With DFT (PBEsol), we obtain for NpPd7 (space group Fm-3m) a bulk modulus of 186 GPa.
With r²SCAN+rVV10, we obtain for tetragonal GaHg$_{3}$Mg$_{4}$ (space group #123) an energy of formation of -0.20 eV/atom.
With AMSET without the carriers' screening of phonons (r²SCAN's bands fitted to HSE06's, with spin-orbit coupling), we obtain for LaGeSe3 (space group P21/c) a share of polar phonons in the pure crystal's scattering of holes at 900 K of 99 %, a ratio of the best axis's peak power factor with holes at 900 K by AMSET to the worst axis's at that doping of 3.1, a peak power factor with holes at 900 K by AMSET along the best axis of 5.2 μW/(cm K²), a conductivity with 10¹⁹ holes per cm³ at 900 K by AMSET of 3 S/cm and a mobility with 10¹⁹ holes per cm³ at 900 K by AMSET of 2 cm²/(V s).
With r2SCAN meta-GGA, we obtain for tetragonal Pt$_{9}$Mn$_{2}$Ta (space group #123) a bulk modulus of 242 GPa.
With r2SCAN meta-GGA, we obtain for B2 nickel monoaluminide a resistivity at 300 K of a square wire 8 nm wide in r2SCAN, with any correction for spin-orbit coupling of 15.1 μΩ cm, a Drude lifetime of the electrons at 300 K of 16.77 fs, a phonon-limited resistivity at 77 K by Ziman's formula in r2SCAN, with any correction for spin-orbit coupling of 0.76 μΩ cm, a plasma energy in r2SCAN of 7.30 eV, a rise of the phonon-limited resistivity with temperature at 300 K in r2SCAN, with any correction for spin-orbit coupling of 0.373 % per K and a ratio of the highest to the lowest resistivity by direction in r2SCAN, with any correction for spin-orbit coupling of 1.00.
Measurements on TiBi12O20 (I23) find a volume of 16.09 Å³/atom (293 K, diffraction). With r²SCAN+rVV10, we obtain for sillenite-type TiBi$_{12}$O$_{20}$ a volume of 15.8 Å³/atom.
Calculations on monoclinic Sn$_{3}$Ca$_{2}$O$_{8}$ (space group #12) with HSE06 hybrid DFT yield a theoretical least direct gap of 4.66 eV.
Calculations on hexagonal HgP$_{2}$ (space group #194) with optB86b-vdW yield a density of 6.41 g/cm³ and an energy above competing phases of 23 meV/atom.